Task: estimate the BEEF-vdW result for Ru6Rh6CuNi3 (No. 42).
Answer: density of states N(E) averaged over approximately EF ± 0.4 eV 1.358 states/eV per atom

Task: estimate the MS-PBEl result for Ag2Ge3 (No. 194).
Answer: E_form 0.21 eV/atom

Task: estimate the LDA result for Cu4Ge2Se3S3 (No. 25) (ordered, space group Pmm2, 50% unlike pairs).
Answer: density of states N(E) averaged over approximately EF ± 0.4 eV 0.352 states/eV per atom

Q: What does PBEsol give for Rb2CoF4 (No. 139) (uniaxial [110] strain of +2%, laterally clamped)?
A: The calculated band-gap energy is 0.00 eV.

Task: estimate the PBEsol result for NaScSe2 (No. 194) (at the lattice parameters of NaScS2).
Answer: G_VRH 37.12 GPa, modulus of elasticity (Hill average) 96.85 GPa, stiffness matrix element C11 134.4 GPa, stiffness matrix element C12 59.36 GPa and stiffness matrix element C13 56.88 GPa

Q: What does PBEsol give for K2NiF4-type Ca2GeO4 (I4/mmm)?
A: The mean atomic volume is 11.6 A^3/atom.
In experiments on Ca2GeO4 (Pnma), the volume is 14.46 Å³/atom (295 K, diffraction).

Task: estimate the PBEsol result for Gd2CoAl4Si2 (No. 139).
Answer: mean atomic volume 17.8 A^3/atom

Q: What does PET-OMAD-S (machine-learned potential) give for Al2TaC2 (No. 71) (pressurized to 1.5 GPa)?
A: The mean atomic volume is 11.8 A^3/atom.